| compound | symmetry | system | measured | functional | calculated direct gap Eg,dir [eV] |
|---|---|---|---|---|---|
| h-BN | P63/mmc | -0.5% biaxial strain in the (0001) plane | BN (hexagonal layered, P63/mmc): smallest direct gap 6.36 eV (film, 300 K, photocurrent excitation spectroscopy) | r²SCAN | 4.191 |